Computed values

[HSE06] iron monoaluminide (Imma, No. 74), under 4 GPa pressure: theoretical electronic band gap = 0.00 eV [measured: FeAl (Pm-3m) at ambient pressure: band gap = 0 eV (metallic, no gap)]
[rVV10] AlBrI2 (Cm): theoretical electronic band gap = 2.16 eV
[PBEsol+SOC] CoNiAgAl (Pmm2, No. 25): theoretical electronic band gap = 0.00 eV
[LDA (VWN)] Zr2Pt2Se7Te (P3m1, No. 156): theoretical electronic band gap = 0.00 eV
[HSE06] GaAl2P2As (P3m1, No. 156), under 1 GPa pressure: theoretical electronic band gap = 2.08 eV
[HSE06] MgRh2Al (P4/mmm): theoretical electronic band gap = 0.00 eV
[PBEsol] Li2In2SeS3 (C2, No. 5): theoretical electronic band gap = 1.96 eV
[PBEsol] CdSnZn2Te4 (C2/m, No. 12), (010) plane strained biaxially by +3%: theoretical electronic band gap = 0.00 eV
[LDA] GaAl2N3 (Immm, No. 71), -0.8% uniaxial strain parallel to [010]: theoretical electronic band gap = 2.56 eV [measured: GaAl2N3 (alloy, P63mc): band gap = 4.87 eV (film, optical transmittance and reflectance)]
[r2SCAN+rVV10] Hf4Al2CN (P-3m1, No. 164): theoretical electronic band gap = 0.00 eV
[PBEsol+DMFT] Zr2NbIn (P4/mmm, No. 123): theoretical electronic band gap = 0.00 eV
[PBEsol] SnGe4C (Imm2), at 3 GPa: theoretical electronic band gap = 0.00 eV